Calculated properties

CaZn2N2 (P-3m1, no. 164), (0001) surface plane by r²SCAN+rVV10 (remark: about 0.5 eV less on a face of like energy) -> electron affinity at the semilocal level 2.84 eV, ionization potential (semilocal DFT) 3.98 eV
Fe3CuN (Pm-3m, no. 221) by r2SCAN -> heat of formation 0.00 eV atom⁻¹
AlSiCN (Pmn21), (010) surface by r2SCAN -> surface energy per unit area 2.34 J/m2
Sc5Bi4Te (I4/m), (001) surface by r2SCAN (remark: on (001), next to Sc) -> r2SCAN energy of H2 fragments coadsorbed on neighboring sites 0.88 eV
BaCuTeF (P4/nmm, no. 129) by HSE06 -> theoretical Eg^dir 1.94 eV, theoretical fundamental gap including spin–orbit effects 1.72 eV [experimental value: band gap = 2.3 eV (298 K, bulk sample), band gap = 2.3 eV]
Sm3GaO6 (Cmc21, no. 36) by HSE06 (remark: 4f moments left out) -> net spin moment 0.00 Bohr magnetons per atom
AgAl3As2Se2 (P-4m2, no. 115), (001) surface plane by r2SCAN -> surface energy per unit area 0.34 J/m2
realgar (arsenic monosulfide), (041) surface plane by r²SCAN+rVV10 -> surface energy per unit area 0.17 J/m2